Calculated properties

We ran vdW-DF2 on Cu12 S13 Sb4 (I-43m) and found that its isotropic shear modulus is 15.6 GPa, its isotropic Young's modulus is 42.1 GPa, its isotropic Poisson's ratio is 0.349, its elastic constant C11 is 64.4 GPa, its elastic constant C12 is 37.8 GPa and its elastic constant C13 is 37.8 GPa. In the lab, Cu12 S13 Sb4 (I-43m) shows a Young's modulus of 34 GPa (tetrahedrite, synthetic) and a Poisson's ratio of 0.34 (tetrahedrite).

We ran LAK on Ca3Al2Si3O12 (Ia-3d) and found that its isotropic shear modulus is 111 GPa, its isotropic Young's modulus is 274 GPa, its isotropic Poisson's ratio is 0.237, its elastic constant C11 is 331 GPa, its elastic constant C12 is 95.3 GPa and its elastic constant C13 is 95.3 GPa. In experiments on Ca3Al2Si3O12 (Ia-3d), the shear modulus is 108.9 GPa (grossular, garnet, single crystal, 298 K, 99 mol% grossular), the Poisson's ratio is 0.24 (grossular), the C11 is 321.7 GPa (grossular, garnet, single crystal, 298 K, 99 mol% grossular) and the C12 is 91 GPa (295 K, Brillouin scattering).

We ran BLYP on sperrylite (platinum diarsenide) and found that its isotropic shear modulus is 71.0 GPa, its isotropic Young's modulus is 175 GPa, its isotropic Poisson's ratio is 0.230, its elastic constant C11 is 238 GPa, its elastic constant C12 is 42.9 GPa and its elastic constant C13 is 42.9 GPa.

When jadarite NaLiHSiB3O8 is calculated with optB88-vdW, the isotropic shear modulus is 36.8 GPa, the isotropic Young's modulus is 91.5 GPa, the isotropic Poisson's ratio is 0.243, the elastic constant C11 is 126 GPa, the elastic constant C12 is 31.2 GPa and the elastic constant C13 is 15.2 GPa.

When rock-salt ytterbium monoarsenide is calculated with PBE, the isotropic shear modulus is 29.1 GPa, the isotropic Young's modulus is 74.8 GPa, the isotropic Poisson's ratio is 0.286, the elastic constant C11 is 143 GPa, the elastic constant C12 is 15.8 GPa and the elastic constant C13 is 15.8 GPa. Measurements on it find a C11 of 250.5 GPa (NaCl structure, single crystal, Brillouin scattering) and a C12 of 147.8 GPa (NaCl structure, single crystal, Brillouin scattering).

When scheelite-type lead(II) tungstate is calculated with PBEsol, the isotropic shear modulus is 25.4 GPa, the isotropic Young's modulus is 68.4 GPa, the isotropic Poisson's ratio is 0.347, the elastic constant C11 is 114 GPa, the elastic constant C12 is 71.6 GPa and the elastic constant C13 is 53.4 GPa.

We ran optB88-vdW on CsCl-type thallous chloride and found that its isotropic shear modulus is 11.3 GPa, its isotropic Young's modulus is 29.9 GPa, its isotropic Poisson's ratio is 0.322, its elastic constant C11 is 46.6 GPa, its elastic constant C12 is 18.8 GPa and its elastic constant C13 is 18.8 GPa. As measured, TlCl (Pm-3m) has a shear modulus of 9.3 GPa, a Young's modulus of 25 GPa, a Poisson's ratio of 0.33, a C11 of 40.1 GPa (single crystal) and a C12 of 15.5 GPa (cubic, single crystal, 298 K).

When rhombohedral elemental antimony (R-3m) is calculated with PBE, the isotropic shear modulus is 23.7 GPa, the isotropic Young's modulus is 57.8 GPa, the isotropic Poisson's ratio is 0.218, the elastic constant C11 is 89.4 GPa, the elastic constant C12 is 22.9 GPa and the elastic constant C13 is 19.7 GPa. As measured, it has a shear modulus of 20 GPa (trigonal), a Young's modulus of 77.9 GPa (298 K), a Poisson's ratio of 0.33 (rhombohedral, polycrystal, derived from measured elastic moduli), a C11 of 101 GPa (trigonal, single crystal, 298 K), a C12 of 34.5 GPa (single crystal, 295 K) and a C13 of 29.2 GPa (single crystal, 295 K).

When Ti3GeC2 (P63/mmc) is calculated with vdW-DF3-opt2, the isotropic shear modulus is 134 GPa, the isotropic Young's modulus is 324 GPa, the isotropic Poisson's ratio is 0.207, the elastic constant C11 is 367 GPa, the elastic constant C12 is 96.2 GPa and the elastic constant C13 is 99.3 GPa. In the lab, Ti3GeC2 (P63/mmc) shows a shear modulus of 142 GPa, a Young's modulus of 343 GPa (312 MAX phase) and a Poisson's ratio of 0.19 (300 K, ultrasonic pulse echo).

When Ba2YCu4O8 (Y-124) (Cmmm) is calculated with revPBE+D3, the isotropic shear modulus is 40.4 GPa, the isotropic Young's modulus is 108 GPa, the isotropic Poisson's ratio is 0.336, the elastic constant C11 is 252 GPa, the elastic constant C12 is 73.0 GPa and the elastic constant C13 is 103 GPa.

We ran optB88-vdW on A15 V3Ge (Pm-3n) and found that its isotropic shear modulus is 39.9 GPa, its isotropic Young's modulus is 112 GPa, its isotropic Poisson's ratio is 0.400, its elastic constant C11 is 236 GPa, its elastic constant C12 is 162 GPa and its elastic constant C13 is 162 GPa. In experiments on V3Ge (Pm-3n), the C11 is 291.4 GPa (A15, single crystal, 298 K) and the C12 is 108.2 GPa (A15, single crystal, 298 K).

We ran r²SCAN+rVV10 on skutterudite cobalt triarsenide and found that its isotropic shear modulus is 98.7 GPa, its isotropic Young's modulus is 235 GPa, its isotropic Poisson's ratio is 0.193, its elastic constant C11 is 278 GPa, its elastic constant C12 is 52.8 GPa and its elastic constant C13 is 52.8 GPa.

We ran RPBE on antifluorite dimagnesium stannide (Fm-3m) and found that its isotropic shear modulus is 27.1 GPa, its isotropic Young's modulus is 65.8 GPa, its isotropic Poisson's ratio is 0.214, its elastic constant C11 is 68.8 GPa, its elastic constant C12 is 23.0 GPa and its elastic constant C13 is 23.0 GPa. When it is measured, the shear modulus is 34.2 GPa (Voigt average from measured stiffnesses), the C11 is 82 GPa and the C12 is 20.8 GPa (sound velocities).

When BaMgF4 (barium magnesium tetrafluoride) (Cmc2_1) is calculated with AM05, the isotropic shear modulus is 29.5 GPa, the isotropic Young's modulus is 75.7 GPa, the isotropic Poisson's ratio is 0.284, the elastic constant C11 is 133 GPa, the elastic constant C12 is 33.9 GPa and the elastic constant C13 is 62.7 GPa. When it is measured, the shear modulus is 33.18 GPa (orthorhombic, 293 K, Hill average of measured single-crystal constants, ultrasonic pulse) and the Poisson's ratio is 0.269 (orthorhombic, 293 K, Hill average of single-crystal constants, ultrasonic pulse).

We ran RPBE on CuCrO2 (R-3m) and found that its isotropic shear modulus is 51.8 GPa, its isotropic Young's modulus is 138 GPa, its isotropic Poisson's ratio is 0.334, its elastic constant C11 is 189 GPa, its elastic constant C12 is 63.3 GPa and its elastic constant C13 is 116 GPa. As measured, CuCrO2 (R-3m) has a C11 of 242 GPa (experimental value quoted from Aktas et al.).

We ran PBEsol on filled skutterudite LaFe4Sb12 and found that its isotropic shear modulus is 62.2 GPa, its isotropic Young's modulus is 155 GPa, its isotropic Poisson's ratio is 0.242, its elastic constant C11 is 215 GPa, its elastic constant C12 is 42.1 GPa and its elastic constant C13 is 42.1 GPa. In the lab, it shows a shear modulus of 57 GPa (skutterudite, 298 K, 99% dense), a Young's modulus of 141 GPa (ultrasound and nanoindentation) and a Poisson's ratio of 0.23 (skutterudite, 298 K, 99% dense).